Sb2SeTe2 (R3m, No. 160) | PET-OMat-S+D3(BJ) (machine-learned potential) | volume 29.8 Å³/atom [lab value: Sb2SeTe2 (R-3m): volume 30.32 Å³/atom (302 K, diffraction)]
SrCaTiSnO6 (I-4, No. 82) | MACE-MPA-0 (machine-learned potential) | volume 12.6 Å³/atom
Sc2VN3 (P-3m1) | PET-OMat-S (machine-learned potential) | volume 10.4 Å³/atom
RuCoAl2 (Fm-3m, No. 225) | PET-OMat-S (machine-learned potential) | volume 12.6 Å³/atom
TiNb2MoN4 (P-6m2, No. 187) | PET-MAD-S 1.6 (machine-learned potential) | volume 10.4 Å³/atom
InGaAlP3 (Imm2) | DFT (r2SCAN) | volume 22.1 Å³/atom
CrPtTe4 (P-3m1, No. 164) | DFT-PBEsol | volume 24.5 Å³/atom
In2GaAl3P6 (Cm, No. 8) | GFN1-xTB (tight binding) | volume 23.0 Å³/atom
Ni2Cu2Al3 (C2/m, No. 12) | MACE-MPA-0 (machine-learned potential) | volume 12.5 Å³/atom
alpha-quartz GeO2 (P3121, No. 152) | SevenNet-0 (machine-learned potential) | volume 14.3 Å³/atom [lab value: volume 13.54 Å³/atom (298 K, diffraction)]
BaSrZrTiO6 (F-43m, No. 216) | DFT (r2SCAN) | volume 13.4 Å³/atom
SrEuSiGe3 (Imm2, No. 44) | PET-OMat-S (machine-learned potential) | volume 24.3 Å³/atom
Hg2MnReO6 (Fm-3m) | DFT-PBE (remark: not the ground state) | volume 12.4 Å³/atom
Fe2P-type Pd2Ge | PET-OMAD-S (machine-learned potential) | volume 14.7 Å³/atom
ordered Si0.75Ge0.25 (P-4m2, No. 115) | GFN1-xTB (tight binding) | volume 22.6 Å³/atom
Sn3SiGe2O12 (P2, No. 3) | SevenNet-0 (machine-learned potential) | volume 16.9 Å³/atom
Si2GeO6 (C222, No. 21) | DFT (LDA) | volume 14.1 Å³/atom
ScAl5N6 (P31m, No. 157) | DFT (LDA) | volume 10.7 Å³/atom
MnP-type NiSi (Pnma) | DFT-PBE | volume 12.2 Å³/atom [lab value: volume 12.15 Å³/atom (diffraction)]
Ti3W (Fm-3m) | EAM (force field) | volume 17.2 Å³/atom
TiMo5 (P2/m, No. 10) | EAM (force field) | volume 15.9 Å³/atom
InAlO3 (R3c, No. 161) | DFT-PBEsol | volume 10.3 Å³/atom
defect chalcopyrite CdGa2Se4 (I-4, No. 82) | DFT-PBEsol | volume 25.3 Å³/atom [lab value: volume 25.28 Å³/atom (diffraction)]
WN (P63mc) | DFT (r2SCAN) | volume 11.8 Å³/atom [lab value: WN (P-6m2): volume 10.23 Å³/atom (diffraction)]